crystal	symmetry	theory	result	lab value
SbSICl8	C2/m	r²SCAN+D4	magnetization M 0.00 μB per atom	-
LaCu3Ga4O12	C2/m	r²SCANh	energy gap at the r²SCANh level 2.02 eV	-
NiFeVO5	C2/c	r²SCAN	ρ_calc 4.31 g cm⁻³; E_hull (compound itself excluded from the hull) 44 meV/atom; atomization energy per atom 5.44 eV/atom	-
CoF3	C222_1	a study of an altermagnet's splitting in HSE06 (with r²SCAN+U's k-mesh correction)	mean altermagnetic spin-splitting energy calculated with the HSE06 hybrid functional 0.054 eV	-
FrMnF6	Pbca	r²SCAN+U	ρ_calc 4.57 g cm⁻³; E_hull (compound itself excluded from the hull) 44 meV/atom	-
Ag2BiO3	Pnn2	r²SCAN	atomic volume 15.2 Å³ per atom	volume 15.10 Å³/atom (diffraction)
ordered Cs0.2Rb0.8Br	C2/m	PET-MAD, harmonic (on a structure that the potential relaxed and DFT didn't)	minimum optical mode frequency at Γ from a machine-learning force field (MLFF, imaginary modes negative) 19 cm^-1; highest Γ-point phonon frequency without LO-TO splitting (machine-learning potential) 105 cm^-1; MLIP-predicted frequency of the softest cell-doubling mode (negative for an unstable mode) 10 cm^-1; MLIP minimum phonon frequency ω_min (negative if imaginary, otherwise 0) 0 cm^-1; MLIP maximum phonon frequency 118 cm^-1; average vibrational frequency calculated with a machine-learned force field 66 cm^-1	-
Pt3In2	P63/mmc	r²SCAN	ΔHf -0.58 eV/atom	-